When GaBr3 (I222) is calculated with r²SCAN+D4, the volume is 33 Å3/atom. In the lab, GaBr3 (P21/c) shows a volume of 32.76 Å³/atom (diffraction).

We ran GGA-PBEsol on orthorhombic NaO3 (No. 44) and found that its enthalpy of formation is -0.6 eV per atom.

We ran HSE06 hybrid DFT on TlAuS (Cmcm) and found that its computed direct gap E_g^dir is 1.09 eV.

When hexagonal Co15Mn2Y2 (No. 194) is calculated with r2SCAN meta-GGA, the volume is 13 Å3/atom.

We ran r2SCAN meta-GGA on tetragonal CrO4V2 (No. 109) and found that its volume is 10 Å3/atom.

We ran r2SCAN meta-GGA on TiNbIr3Zn (P4/nmm) and found that its volume is 15 Å3/atom.

When NaNiCoF6 (Pc) is calculated with r2SCAN meta-GGA, the crystal binding energy relative to isolated atoms is 4.13 eV per atom.

When LaRhPtSi (Cmcm) is calculated with r2SCAN meta-GGA, the net magnetic moment μ is 0.0 μ_B/atom.

When orthorhombic BaCa6Cu (No. 63) is calculated with GGA-PBE, the ΔE vs. competing phases is 28 meV atom⁻¹.

We ran r2SCAN meta-GGA on tetragonal Ag2Ba2MnO2Se2 (No. 139) and found that its net magnetic moment μ is 0.0 μ_B/atom.

When orthorhombic BMnNb (No. 63) is calculated with r2SCAN meta-GGA, the net magnetic moment μ is 0.0 μ_B/atom.

When orthorhombic GaHf2Zn3Zr2 (No. 69) is calculated with r2SCAN meta-GGA, the computed energy band gap is 0.0 eV.

We ran r²SCAN+U on monoclinic CrMgO7P2 (No. 3) and found that its computed direct gap E_g^dir is 3.43 eV.

When HfPd2 (I4/mmm) is calculated with GGA-PBE, the volume is 17 Å3/atom.

We ran GGA-PBE on monoclinic F4Li2Mn (No. 7) and found that its enthalpy of formation is -2.6 eV per atom.

When orthorhombic In2NiY6 (No. 71) is calculated with r2SCAN meta-GGA, the enthalpy of formation is -0.4 eV per atom.

When monoclinic AlTe2Tl (No. 12) is calculated with HSE06 hybrid DFT, the computed direct gap E_g^dir is 1.63 eV.

We ran r²SCAN+rVV10 on monoclinic Br6K2Ta (No. 14) and found that its volume is 31 Å3/atom.

When monoclinic CaH2MnO4 (No. 15) is calculated with GGA-PBE, the volume is 11 Å3/atom.

We ran r2SCAN meta-GGA on monoclinic Cu2O3Tl2 (No. 12) (remark: the magnetic order is undecided) and found that its net magnetic moment μ is 0.1 μ_B/atom.

When Ba2Rh9In7 (P6mm) (no spin) is calculated with r2SCAN meta-GGA, the volume is 21 Å3/atom.

When tetragonal HgNa2Se4 (No. 122) is calculated with r2SCAN meta-GGA, the crystal density is 5.11 g cm⁻³ and the crystal binding energy relative to isolated atoms is 2.40 eV per atom.

We ran r2SCAN meta-GGA on LiSc(CO3)2 (R-3) and found that its computed direct gap E_g^dir is 4.66 eV.

We ran GGA-PBE on cubic MoNb4Ru3 (No. 229) and found that its net magnetic moment μ is 0.0 μ_B/atom.

We ran r2SCAN meta-GGA on orthorhombic Cs4FeI2S2 (No. 71) and found that its net magnetic moment μ is 0.0 μ_B/atom.

We ran r2SCAN meta-GGA on orthorhombic C2Fe2Mn5Zn (No. 71) and found that its net magnetic moment μ is 2.1 μ_B/atom.

When orthorhombic AsCuK2 (No. 63) is calculated with HSE06 hybrid DFT, the net magnetic moment μ is 0.0 μ_B/atom.

We ran r²SCAN linear response on tetragonal As2GaKMn (No. 119) and found that its magnon bandwidth from linear-response theory is 94 meV, its Curie-Weiss temperature from linear response is -547 K and its magnon velocity v_m calculated by the linear-response method is 38.7 km/s.

We ran r²SCAN+rVV10 on ReBrCl3 (Immm) and found that its volume is 24 Å3/atom.

When SrGd2Fe2O7 (P42/mnm) is calculated with r²SCAN+U, the net magnetic moment μ is 0.0 μ_B/atom.

We ran GGA-PBE on hexagonal B6MgTa2 (No. 191) and found that its volume is 9 Å3/atom.

When rhombohedral OV2Zn4 (No. 166) is calculated with r2SCAN meta-GGA, the bulk modulus B is 113 GPa.